DFT results

BaCu2Si (P63/mmc) by TM → N(E) within ~0.2 eV of EF 0.413 states/eV per atom
CrWFe10 (No. 8) by PET-OMat-S (machine-learned potential) → cell volume per atom 11.0 Å³/atom
SnSi4C5 (No. 8) by GFN1-xTB (tight binding) → compression modulus 195 GPa
USbTe (No. 129) by r2SCAN meta-GGA → cell volume per atom 29.4 Å³/atom; vs measured: volume 28.15 Å³/atom (diffraction)
AlB2NSb2 (No. 156) by PET-MAD-S 1.6 (machine-learned potential) → E_f -0.03 eV/atom
SrInVF6 (No. 149) by r2SCAN meta-GGA → net magnetic moment μ 0.22 μ_B/atom
ZrSn2Se3S3 (No. 146) by rev-vdW-DF2 → E_f -0.73 eV/atom
CsGeSb (No. 186) by r2SCAN meta-GGA → E_f -0.31 eV/atom